Calculated properties

Crystal & Symmetry & Case & Theory & Remark & Result & observed \\
\hline
SrBiO2I & Cmcm & -0.5% biaxial strain in the (010) plane & DFT (PBEsol) & - & lattice parameter a 5.830 angstrom; lattice constant b 13.47 angstrom; lattice constant c 5.714 angstrom; mass density 6.744 g cm⁻³; mean NN distance 2.526 angstrom; distance from iodine to the closest atom in its first coordination shell 3.503 angstrom & SrBiO2I (Cmcm): a = 5.872, b = 13.534, c = 5.736 Å (diffraction, on the paper's own axes) \\
HfZr4O10 & R-3m & at 15 GPa & DFT (PBEsol) & - & volume 10 Å3/atom & - \\
Pb2CdSeTe2 & I4mm & +3% biaxial strain in the (001) plane & r2SCAN meta-GGA & - & lattice parameter a 4.589 angstrom; lattice constant c 18.49 angstrom; mass density 7.343 g cm⁻³; mean NN distance 2.962 angstrom; distance from cadmium to the closest atom in its first coordination shell 2.774 angstrom; longest Cd–neighbour distance in the first coordination sphere 3.248 angstrom & - \\
Ga$_{2}$InNi$_{6}$Mn$_{3}$ & #164 & -1.2% (0001) biaxial strain & DFT (PBE) & - & volume 13 Å3/atom & - \\
ScBiSTe$_{2}$ & #160 & - & DFT-LDA & - & modulus of rigidity (Hill average) 29.57 GPa; aggregate Young's modulus Y (VRH) 73.80 GPa; elastic modulus C$_{11}$ 94.70 GPa; elastic modulus C$_{12}$ 27.61 GPa; elastic modulus C$_{13}$ 31.02 GPa & - \\
W$_{3}$VCs$_{2}$O$_{12}$ & #8 & - & r2SCAN meta-GGA & - & highest spin magnetic moment among all atomic sites 0.940 μB & - \\
GeBi$_{2}$S$_{2}$Te$_{2}$ & - & 2D sheet, uniaxial strain of +1.6% in the sheet plane, transverse to the shortest primitive vector & HSE06 hybrid DFT & doubtful & VBM depth below vacuum 5.9 eV & - \\
Sn$_{2}$GeSi$_{3}$N$_{8}$ & #6 & -1% (001) biaxial strain & SevenNet-l3i5 (machine-learned potential) & - & volume 13 Å3/atom & - \\
ZnNaHBr$_{2}$ & #47 & - & r²SCAN+D3(BJ) & - & hole eff. mass (directional harmonic avg.) 0.828 m₀ & - \\
3R-TaS$_{2}$ & - & - & optB88-vdW & - & near-Fermi-level density of states (DOS, window half-width ≈ 0.2 eV) 0.773 states/eV per atom; Fermi velocity averaged over the Fermi surface 2.582 10⁵ m/s & - \\
WMo3S8 & P-6m2 & - & DFT-LDA & doubtful: it includes the strain energy of another functional's geometry & formation energy -1.1 eV per atom & - \\
ordered CdSe$_{0.5}$Te$_{0.5}$ & #160 & -3% (0001) biaxial strain & vdW-DF2 & - & lowest q = 0 optical phonon frequency ν$_{opt}$ (minus sign if imaginary) 31.77 1/cm & - \\
ordered Sn$_{0.125}$Si$_{0.375}$Ge$_{0.5}$ & #156 & +3.6% (0001) biaxial strain & GFN1-xTB (tight binding) & - & energy relative to the unstrained structure 25.35 meV/atom; average in-plane stress (tensile positive) 4.223 GPa & - \\
CoVSi & #216 & +3% (001) biaxial strain & DFT (PBEsol) & without LO-TO splitting & highest phonon wavenumber at q = 0 (without LO–TO splitting) 377 1/cm & - \\
Ti$_{2}$CoO$_{4}$ & #227 & - & PBE+U & - & volume 11 Å3/atom & - \\
MoWS$_{3}$Se & #156 & - & PBE0@PBE & - & calculated E$_{g}$ (direct) 2.704 eV & - \\
EuIr4In2Si4 & I-42m & - & PBE+U & - & formation energy -0.6 eV per atom & - \\
Zr4S7Se & R3m & - & SevenNet-l3i5 (machine-learned potential) & - & incompressibility 39 GPa & - \\
Cu$_{4}$AgAs$_{3}$S$_{4}$ & #6 & +0.75% (001) biaxial strain & PET-MAD-S 1.6 (machine-learned potential) & - & energy relative to the unstrained structure 0.653 meV/atom; average in-plane stress (tensile positive) 0.711 GPa & - \\
CrCs$_{3}$Ge$_{2}$O$_{7}$ & #15 & - & PBE+U & - & formation energy -2.1 eV per atom & - \\
Al$_{2}$LuYO$_{6}$ & #164 & +2% (0001) biaxial strain & DFT (PBE) & - & relative change in the (0001) interplanar spacing -2.018 % & - \\
AgSbO$_{2}$ & #99 & - & SevenNet-l3i5+D3(BJ) (machine-learned potential) & - & lowest q = 0 optical phonon frequency ν$_{opt}$ (minus sign if imaginary) 81.98 1/cm & - \\
SnInAg$_{2}$ & #187 & +1.5% uniaxial deformation along [0001], cell otherwise fixed & DFT (PBE) & - & mean NN distance 3.016 angstrom; distance from silver to the closest atom in its first coordination shell 2.992 angstrom; longest Ag–neighbour distance in the first coordination sphere 3.318 angstrom & - \\
MoNbN$_{2}$ & #25 & - & SevenNet-0 (machine-learned potential) & - & volume 11 Å3/atom & - \\
ordered Ga$_{0.5}$Al$_{0.5}$N & #156 & - & PET-MAD-S 1.6 (machine-learned potential) & without LO-TO splitting & highest phonon wavenumber at q = 0 (without LO–TO splitting) 714 1/cm & - \\
TiSSe & - & 2D sheet, at the lattice parameters of MoSSe & r2SCAN meta-GGA & - & E$_{vac}$ − E$_{CBM}$ 5.7 eV & - \\
ordered Zn$_{0.5}$Hg$_{0.5}$S & #115 & +0.75% [100] uniaxial strain & Stillinger-Weber (force field) & - & lowest q = 0 optical phonon frequency ν$_{opt}$ (minus sign if imaginary) 92.85 1/cm & - \\
Cs4Si3Te3 & Fmm2 & - & LAK & - & near-Fermi-level density of states (DOS, window half-width ≈ 0.2 eV) 0.312 states/eV per atom & - \\
BaY2Zr & P-6m2 & -0.5% uniaxial strain along [1-100] & DFT (PBEsol) & - & volume 32 Å3/atom & - \\
TaAlO$_{4}$ & #65 & - & MACE-MPA-0 (machine-learned potential) & without LO-TO splitting & highest phonon wavenumber at q = 0 (without LO–TO splitting) 800 1/cm & - \\
hexagonal LaCl$_{3}$ & - & -2.4% (0001) biaxial strain & DFT (PBE) & - & calculated E$_{g}$ (direct) 3.911 eV & unstrained LaCl3 (P63/m): band gap = 7.0 eV \\
Hf$_{2}$SrBaO$_{6}$ & #123 & -3% (001) biaxial strain & PET-MAD-S 1.6+D3(BJ) (machine-learned potential) & - & volume 13 Å3/atom & - \\